According to r2SCAN, cubic PrOs$_{4}$As$_{12}$ [Im$\bar{3}$] has a bulk modulus B$_{0}$ of 144 GPa.
According to r2SCAN, tetragonal Pa$_{3}$Si [I4/mmm] has a bulk modulus B$_{0}$ of 114 GPa.
According to PBEsol, rhombohedral Fe$_{3}$NiSi$_{4}$ [R3] has a bulk modulus B$_{0}$ of 229 GPa.
At the PBEsol level, tetragonal NaReN$_{2}$F [P4/mmm] shows a bulk modulus B$_{0}$ of 181 GPa.
According to r2SCAN, trigonal Al$_{2}$TeO$_{6}$ [P321] has a bulk modulus B$_{0}$ of 212 GPa.
At the r2SCAN level, BaMg(CO3)2 [R-3m] shows a bulk modulus B$_{0}$ of 81 GPa. When BaMg(CO3)2 (R-3c) is measured, the bulk modulus is 66.2 GPa (single crystal, single-crystal X-ray diffraction in a diamond-anvil cell).
At the r2SCAN level, cubic TaRu$_{2}$Zn [Fm$\bar{3}$m] shows a bulk modulus B$_{0}$ of 247 GPa.
According to r2SCAN, tetragonal Fe$_{4}$Ga$_{4}$B [P4/mcc] has a bulk modulus B$_{0}$ of 88 GPa.